Computed values

LDA predicts that tetragonal ZnBaRb2F6 (#123) has a B_0 of 55 GPa.

optB88-vdW gives hexagonal MoP (#187) a B_0 of 212 GPa. In the lab, it shows a bulk modulus of 213 GPa (WC-type hexagonal, powder, 300 K, high-pressure synchrotron XRD).

MACE-MPA-0 (machine-learned potential) predicts that monoclinic ZnSiO3 (#12) has a B_0 of 165 GPa. Experiment gives ZnSiO3 (ilmenite) a bulk modulus of 216 GPa (K' assumed 4, static compression XRD).

rVV10 predicts that W4S3Te5 (P3m1) has a B_0 of 49 GPa.

PBE+D3(BJ) predicts that tetragonal Bi2O2Se (#139) has a B_0 of 83 GPa.

SevenNet-l3i5+D3(BJ) (machine-learned potential) predicts that anti-Ruddlesden-Popper Sr4Sb2O (#139) has a B_0 of 43 GPa.

MACE-MPA-0 (machine-learned potential) gives Hf5NbN6 (C2/m) a B_0 of 278 GPa.

MACE-MPA-0 (machine-learned potential) predicts that orthorhombic TaVO4 (#65) has a B_0 of 184 GPa.